Compound  Space group  Case  lab value  Functional  Result
β′-MoO3  P21/c  Si substituting for Mo (4-fold site), 1 in 8  -  DFT-r2SCAN  lattice constant a 7.208 Å; lattice constant b 7.433 Å; lattice constant c 10.51 Å; mean distance from the doped site to its 4 nearest neighbours 1.751 Å; change in volume per atom -3.667 %
Ir₂RhCoAl₄  No. 166  substitutional Ga impurity at the Al site (next to 6 Al, 3 Co, 4 Ir and 1 Rh), on 1 of 16 sublattice sites  -  DFT-PBEsol  lattice constant a 4.174 Å; lattice constant c 20.48 Å; mean distance from the doped site to its 14 nearest neighbours 2.720 Å; change in volume per atom 0.151 %
SrNi₂Al₉  No. 191  -  -  DFT-r2SCAN  lattice constant a 7.867 Å; lattice constant c 3.918 Å
Sc₆InS₄  No. 11  -  -  DFT-r2SCAN  lattice constant a 3.684 Å; lattice constant b 18.89 Å; lattice constant c 6.421 Å
Ca₂TiPd₃Sb₄  No. 21  -  -  DFT-PBEsol  lattice constant a 6.214 Å; lattice constant b 6.248 Å; lattice constant c 11.50 Å
AgSbS2  Pnma  -  AgSbS2 (miargyrite, C2/c): density 5.25 g/cm³ (specific gravity of mineral)  DFT-HSE06  lattice constant a 6.312 Å; lattice constant b 3.887 Å; lattice constant c 15.70 Å; density 5.067 g/cm³; mean distance to the nearest neighbour 2.488 Å; shortest distance between two atoms 2.420 Å
AlB5P4As2  P3m1  -  -  DFT-r2SCAN  lattice constant a 3.342 Å; lattice constant c 16.93 Å
ThCr2Si2-type BaRh₂As₂  No. 139  -  a = 4.056, c = 12.797 Å (tetragonal ThCr2Si2 type, 293 K, single crystal X-ray diffraction)  DFT-r2SCAN  lattice constant a 4.054 Å; lattice constant c 13.03 Å